Calculated properties

uranyl oxide(100) surface (P2₁2₁2₁), film 13.0 angstroms in thickness by HISS -> computed direct band gap 4.660 eV [observed: bulk UO3 (P21): band gap 2.17 eV (experimental value quoted from Idriss)]
BiSbSe2Te (P21/m) by HSE06+D3 -> computed direct band gap 1.041 eV [observed: BiSbSe2Te (alloy, R-3m): band gap 0.26 eV (5 K, onset of infrared transmittance)]